DFT results

HSE06 gives trigonal BaLaSi2Zn2 (P-3m1, trigonal) (+2% equibiaxial strain in (0001), other strain components zero) (remark: without LO-TO splitting) a top zone-centre optical mode of 275 cm^-1.
r2SCAN predicts that rhombohedral Ga4InSb5 (R3m, rhombohedral) (at a pressure of 1.5 GPa) (remark: without LO-TO splitting) has a top zone-centre optical mode of 230 cm^-1.
PBEsol gives tetragonal FeNiPt2 (P4/mmm, tetragonal) (under uniaxial strain of -0.75% in the [001] direction) (remark: without LO-TO splitting) a top zone-centre optical mode of 238 cm^-1.
PBEsol predicts that Hg3Cd3S5Se (P3m1) (remark: without LO-TO splitting) has a top zone-centre optical mode of 289 cm^-1.
r2SCAN predicts that tetragonal CGePb2 (P-4m2, tetragonal) (remark: without LO-TO splitting) has a top zone-centre optical mode of 438 cm^-1.
PBEsol predicts that tetragonal GeNbTi (I4/mmm, tetragonal) (remark: without LO-TO splitting) has a top zone-centre optical mode of 378 cm^-1.
PET-OMAD-S (machine-learned potential) gives tetragonal LiNaO4Te (I-4, tetragonal) (under uniaxial strain of +2.4% in the [110] direction) (remark: without LO-TO splitting) a top zone-centre optical mode of 770 cm^-1.
PBEsol gives TiIrRhPb (I-4m2) (remark: without LO-TO splitting) a top zone-centre optical mode of 230 cm^-1.
PBEsol predicts that gamma'-molybdenum monocarbide (P63/mmc, hexagonal) (at a pressure of 8 GPa) (remark: without LO-TO splitting) has a top zone-centre optical mode of 736 cm^-1.
r2SCAN+D3(BJ) gives triclinic BrGaI2 (P-1, triclinic) (remark: without LO-TO splitting) a top zone-centre optical mode of 297 cm^-1.
MACE-MPA-0 (machine-learned potential) predicts that ScHfIr2 (Cmmm) (remark: doubtful: it relaxed to a cell whose proportions differ from the given one's by over 8%; without LO-TO splitting) has a top zone-centre optical mode of 221 cm^-1.
MACE-MPA-0+D3(BJ) (machine-learned potential) predicts that wolframite-type nickel(II) molybdate ((001) biaxial strain, ε = -3%) (remark: not the ground state; without LO-TO splitting) has a top zone-centre optical mode of 848 cm^-1. In the lab, unstrained NiMoO4 (P2/c) shows a highest zone-centre phonon of 852 cm⁻¹ (polycrystal, 295 K, Raman spectroscopy).
HSE06 gives monoclinic MoNbSi4 (C2/m, monoclinic) (at a pressure of 4.5 GPa) (remark: without LO-TO splitting) a top zone-centre optical mode of 423 cm^-1.
PBEsol predicts that LaZnAl (Imm2) (+2% biaxial strain in the (001) plane, other dimensions held) (remark: without LO-TO splitting) has a top zone-centre optical mode of 256 cm^-1.
r2SCAN gives tetragonal AgCu2InSe4 (I-42m, tetragonal) (remark: without LO-TO splitting) a top zone-centre optical mode of 216 cm^-1.
r2SCAN gives rhombohedral BiCa2O6Ta (R-3, rhombohedral) (remark: without LO-TO splitting) a top zone-centre optical mode of 758 cm^-1.
r2SCAN gives ZrCuSn (P63mc) (+0.5% biaxial strain in the (0001) plane) (remark: without LO-TO splitting) a top zone-centre optical mode of 206 cm^-1.
PET-OMat-S (machine-learned potential) predicts that tetragonal Bi4Sc7Zr (I-42m, tetragonal) (remark: without LO-TO splitting) has a top zone-centre optical mode of 251 cm^-1.
r2SCAN predicts that hexagonal Au2Cr (P63/mmc, hexagonal) (remark: not the ground state; without LO-TO splitting) has a top zone-centre optical mode of 229 cm^-1.
PBEsol predicts that triclinic K2Se3Sn (P-1, triclinic) ((001) biaxial strain, ε = -0.5%) (remark: without LO-TO splitting) has a top zone-centre optical mode of 261 cm^-1.
PBEsol predicts that CO2 (I-4m2) (remark: without LO-TO splitting) has a top zone-centre optical mode of 1225 cm^-1. When CO2 (alpha-CO2 (cubic), Pa-3) is measured, the highest zone-centre phonon is 2344 cm⁻¹ (film, 65 K, infrared transmission spectroscopy).
LDA gives tetragonal In5P4Sb (I-4m2, tetragonal) (remark: without LO-TO splitting) a top zone-centre optical mode of 325 cm^-1.
PET-OMat-S (machine-learned potential) predicts that Ba2PdSe (R-3m) (remark: without LO-TO splitting) has a top zone-centre optical mode of 115 cm^-1.
PET-OMAD-S (machine-learned potential) gives tetragonal CoGeMg (P4/nmm, tetragonal) ((001) biaxial strain, ε = +1.5%) (remark: without LO-TO splitting) a top zone-centre optical mode of 283 cm^-1.